{"formula": "β-pyrochlore CsW2O6", "case": "biaxial ε∥ = +2%, (001) plane", "xc": "DFT-PBEsol", "remark": "doubtful", "density of states N(E) averaged over approximately EF ± 0.4 eV [states/eV per atom]": 0.500}
{"formula": "carbon", "case": "freestanding sheet, +2% in-plane uniaxial strain perpendicular to the shortest lattice vector", "xc": "non-SCC DFTB+LJ (tight binding)", "remark": "doubtful: the k-mesh, or the interpolation on it, may be too coarse", "strain energy Es [meV atom⁻¹]": 11.57, "uniaxial stress (tension positive) [N/m]": 7.279}
{"formula": "ScNbP2I2", "sg": "P2/m", "xc": "DFT (LDA)", "density of states N(E) averaged over approximately EF ± 0.2 eV [states/eV per atom]": 0.382}
{"formula": "NaTaO3", "sg": "R-3", "measured": "NaTaO3 (orthorhombic perovskite, Pnma): formation enthalpy -1378 kJ/mol (powder, 298 K, oxide melt solution calorimetry with thermochemical cycle)", "xc": "DFT (LDA)", "remark": "doubtful: it includes the strain energy of another functional's geometry", "E_form [eV/atom]": -2.93}
{"formula": "ordered Sn0.6Ge0.4", "sg": "R-3m", "xc": "GFN1-xTB (tight binding)", "cell volume per atom [Å³ per atom]": 18.8}
{"formula": "Ga2AlSbAs2", "sg": "P3m1", "xc": "DFT-r2SCAN", "remark": "doubtful: so small a gap may close between the k-points", "calculated band-gap energy [eV]": 0.09}
{"formula": "Cs3MgBr5", "sg": "I4/mcm", "xc": "DFT-PBEsol", "electron effective mass m* [m₀]": 0.34}
{"formula": "TaW3Ag", "sg": "Cm", "case": "+1% uniaxial strain along [001]", "xc": "DFT-r2SCAN", "a-axis length [Å]": 13.32, "unit cell dimension b [Å]": 4.575, "c lattice constant [Å]": 2.744, "ρ_calc [g/cc]": 16.83, "mean nearest-neighbour distance [Å]": 2.733, "d_min(Ag–first shell) [Å]": 2.744}